Task: estimate the r2SCAN result for CaMg2Sb2 (I4/mmm, no. 139).
Answer: ΔHf -0.67 eV/atom

Q: What does r2SCAN give for Ti2Ru3BiSb (R3m, no. 160) (2 + 2 superlattice)?
A: The ΔHf is -0.46 eV/atom.

Q: What does SevenNet-l3i5 (machine-learned potential) give for Zr4MnFeZn2 (P4/mmm, no. 123) (1 + 1 superlattice)?
A: The ΔHf is -0.27 eV/atom.

Q: What does HSE06 give for Zr6Ga2CN (C2/m, no. 12) (1 + 1 superlattice) (remark: doubtful: it includes the strain energy of another functional's geometry)?
A: The ΔHf is -1.00 eV/atom.

Task: estimate the PET-OMat-S (machine-learned potential) result for Hf2Fe2Ir2AlGa (P-4m2, no. 115) (2 + 2 superlattice).
Answer: ΔHf -0.65 eV/atom

Q: What does SevenNet-l3i5 (machine-learned potential) give for CsCu2Cl2I (P2_1/m, no. 11) (remark: doubtful: it relaxed to a cell whose proportions differ from the given one's by over 8%)?
A: The ΔHf is -0.94 eV/atom.

Q: What does PET-OMat-S (machine-learned potential) give for Ta2RhCu5 (Amm2)?
A: The ΔHf is 0.02 eV/atom.

Q: What does PBEsol give for InAl2PSb2 (Imm2, no. 44)?
A: The ΔHf is -0.19 eV/atom.

Task: estimate the revTPSS result for Zr4C3S (Cmmm) (remark: doubtful: it includes the strain energy of another functional's geometry).
Answer: ΔHf -1.18 eV/atom

Task: estimate the PBEsol result for In2BrCl (P4/mmm) (1 + 1 superlattice).
Answer: ΔHf -0.71 eV/atom

Task: estimate the r2SCAN result for Y2Hf4C3N3 (P2/m, no. 10) (1 + 1 superlattice).
Answer: ΔHf -1.55 eV/atom

Task: estimate the r2SCAN+D3(BJ) result for Ag2AlGaO4 (P-3m1, no. 164) (3 + 3 superlattice).
Answer: ΔHf -1.82 eV/atom

Task: estimate the PBEsol result for Ni4CuAu (P-3m1, no. 164) (2 + 2 superlattice).
Answer: ΔHf 0.15 eV/atom

Q: What does rMS-RPBEl give for CaYS2 (P4/mmm) (remark: doubtful: it includes the strain energy of another functional's geometry)?
A: The ΔHf is -2.01 eV/atom.

Task: estimate the HSE06 result for Nb6GeSb (Pm-3, no. 200) (1 + 1 superlattice).
Answer: ΔHf -0.40 eV/atom

In experiments on MgB2 (P6/mmm), the formation enthalpy is -55.66 kJ/mol, or -0.1923 eV/atom (calorimetry).
Q: What does PET-OMat-S (machine-learned potential) give for AlB2-type MgB2 (P6/mmm)?
A: The ΔHf is -0.12 eV/atom.

Task: estimate the HSE06 result for RbCsKCu3P2 (R-3m, no. 166) (2 + 2 superlattice).
Answer: ΔHf -0.37 eV/atom

Task: estimate the AM05 result for NiPt2Zn (P4/mmm, no. 123) (remark: doubtful: it includes the strain energy of another functional's geometry).
Answer: ΔHf -0.28 eV/atom

Task: estimate the PBEsol result for BiNbO4 (Cmc2_1, no. 36).
Answer: ΔHf -2.21 eV/atom

Task: estimate the mBEEF result for HfNbCSe (P-6m2, no. 187).
Answer: ΔHf -0.94 eV/atom

Task: estimate the HSE06 result for Fe4Pt6CoNi (P4/mmm, no. 123) (2 + 2 superlattice) (remark: doubtful: it includes the strain energy of another functional's geometry).
Answer: ΔHf -0.48 eV/atom

Q: What does r2SCAN give for BaSrC4 (Cm) (1 + 1 superlattice)?
A: The ΔHf is -0.18 eV/atom.

Task: estimate the PBEsol result for AgCuAuI2Br2 (P-4, no. 81) (2 + 2 superlattice).
Answer: ΔHf -0.28 eV/atom

Task: estimate the r2SCAN-L result for MoWSiGe3 (Amm2) (1 + 1 superlattice).
Answer: ΔHf 0.01 eV/atom